First-principles data

When trigonal Al2AgCo (P-3m1) is calculated with PBEsol (remark: doubtful), the Fermi-surface average of v_F is 4.409 10⁵ m/s.
We ran PBEsol on tetragonal InIrY2 (P4/mmm) and found that its Fermi-surface average of v_F is 4.862 10⁵ m/s, its isotropic shear modulus μ (Hill approximation) is 27.84 GPa, its polycrystalline Young's modulus (Hill) is 75.27 GPa, its elastic constant C11 is 117.6 GPa, its elastic constant C12 is 69.93 GPa and its elastic constant C13 is 78.69 GPa.
When hexagonal GaBa (P6_3/mmc) is calculated with r²SCAN (remark: doubtful), the Fermi-surface average of v_F is 3.600 10⁵ m/s.
When rhombohedral AlPtBa2 (R3m) is calculated with LDA (remark: doubtful), the Fermi-surface average of v_F is 2.603 10⁵ m/s.
When cubic AlAu2Zr (Fm-3m) is calculated with LDA, the Fermi-surface average of v_F is 6.896 10⁵ m/s.
We ran r²SCAN+SOC on rhombohedral CuPtBa2 (R3m) (remark: doubtful) and found that its Fermi-surface average of v_F is 3.287 10⁵ m/s.
We ran N12 on cubic CoMoTaTi (F-43m) and found that its Fermi-surface average of v_F is 3.077 10⁵ m/s.
When tetragonal PbCa (P4/mmm) is calculated with r²SCAN+rVV10 (remark: doubtful), the Fermi-surface average of v_F is 10.04 10⁵ m/s.
We ran PBEsol on rock-salt TmS and found that its Fermi-surface average of v_F is 0.430 10⁵ m/s, its spin polarization P close to the Fermi level is -96.33 % and its highest spin moment of any atom is 1.214 μ_B. When TmS (Fm-3m) is measured, the ordered moment is 4 μB (powder, for Tm, 1.7 K, neutron diffraction).
We ran PBEsol on orthorhombic CoFe2 (Fmmm) and found that its Fermi-surface average of v_F is 3.552 10⁵ m/s, its spin polarization P close to the Fermi level is -30.07 % and its highest spin moment of any atom is 2.435 μ_B.
We ran r²SCAN on tetragonal IrCr (P4/mmm) and found that its Fermi-surface average of v_F is 4.611 10⁵ m/s.
When tetragonal MnCrVTi (P4mm) is calculated with r²SCAN, the Fermi-surface average of v_F is 3.985 10⁵ m/s.
When tetragonal CrMo3 (P4/mmm) is calculated with HISS, the Fermi-surface average of v_F is 5.074 10⁵ m/s.
When tetragonal AlAgAu2 (P4/mmm) is calculated with PBEsol (remark: doubtful), the Fermi-surface average of v_F is 9.779 10⁵ m/s.
When tetragonal ZnSr2Ba (P4mm) is calculated with r²SCAN (remark: doubtful), the Fermi-surface average of v_F is 2.943 10⁵ m/s.
We ran PBEsol on trigonal Nb2C (P-3m1) (remark: doubtful) and found that its Fermi-surface average of v_F is 2.759 10⁵ m/s.
We ran TM on YbPb3 (Pm-3m) (remark: doubtful) and found that its Fermi-surface average of v_F is 5.835 10⁵ m/s.
We ran PBEsol on MgZr2Ti (P4/mmm) (remark: doubtful) and found that its Fermi-surface average of v_F is 2.799 10⁵ m/s.
We ran r²SCAN on tetragonal SnAuMg2 (P4/mmm) and found that its Fermi-surface average of v_F is 11.24 10⁵ m/s.
We ran r²SCAN on orthorhombic PtNp (Cmcm) and found that its Fermi-surface average of v_F is 3.506 10⁵ m/s.
We ran PBEsol on LaYPdCu (F-43m) (remark: doubtful) and found that its Fermi-surface average of v_F is 3.705 10⁵ m/s.
When monoclinic AsP (P2/m) is calculated with rVV10 (remark: doubtful), the Fermi-surface average of v_F is 4.715 10⁵ m/s.
When HfTiPdCu (P4mm) is calculated with HSE06 (remark: doubtful), the Fermi-surface average of v_F is 5.597 10⁵ m/s.
When orthorhombic PtBa2Si (Amm2) is calculated with SG4 (remark: doubtful), the Fermi-surface average of v_F is 3.151 10⁵ m/s.